formula	symmetry	system	method	remark	result	measured
ZrSnS₃Se	No. 156	at the lattice parameters of TiSnS₃Se	MS2	-	calculated band gap 0.24 eV	-
In₂Al₂S₃Se	No. 6	+0.75% equibiaxial strain in (010)	DFT-LDA	-	electron effective mass m* 0.35 mₑ	-
wurtzite MgO	P63mc	-	GGA-PBEsol	-	cell volume per atom 11.8 Å³/atom	MgO (Fm-3m): volume 9.34 Å³/atom (296 K, diffraction)
ordered In₀.₇₅Ga₀.₂₅	No. 65	pressurized to 1 GPa	PET-OMat-S (machine-learned potential)	without LO-TO splitting	highest optical phonon frequency at Γ 125 1/cm	-
211 MAX phase Nb₂AlC	-	-1% equibiaxial strain in (112̄0)	GGA-PBEsol	-	density of states within about 0.2 eV of the Fermi energy 0.388 states/eV per atom; strain energy 3.188 meV/atom; mean in-plane stress (negative in compression) -3.659 GPa	-
In3Cu5O4	C2	+2% biaxial strain in the (001) plane	r2SCAN meta-GGA	-	longest O bond length in the first coordination shell 1.879 Å; lattice strain perpendicular to the (001) planes -3.075 %	-
AgCu₂Sn	No. 216	-	DFT-LDA	-	E_form 0.16 eV per atom	-
Cd3B2Pb3C2	P-6m2	on the lattice of Cd3B2Ge3C2	GGA-PBE	-	⟨dNN⟩ 2.256 Å; mean first-shell distance at the Pb site 2.315 Å	-
GaAlAsSb	No. 156	-	r2SCAN meta-GGA	-	calculated band gap 0.76 eV	-
RuCo₂TiSi₈	No. 47	-	r2SCAN meta-GGA	-	cell volume per atom 13.8 Å³/atom	-
CdHgZn3Te5	Cm	+3% uniaxial strain along [001]	PET-OMat-S (machine-learned potential)	-	cell volume per atom 32.4 Å³/atom	-
RbMn₂AsSe	No. 119	-	SCAN	not the ground state	density of states within about 0.2 eV of the Fermi energy 0.509 states/eV per atom; spin polarisation near the Fermi level -41.71 %; maximum spin magnetic moment on a single atom 4.227 μ_B	-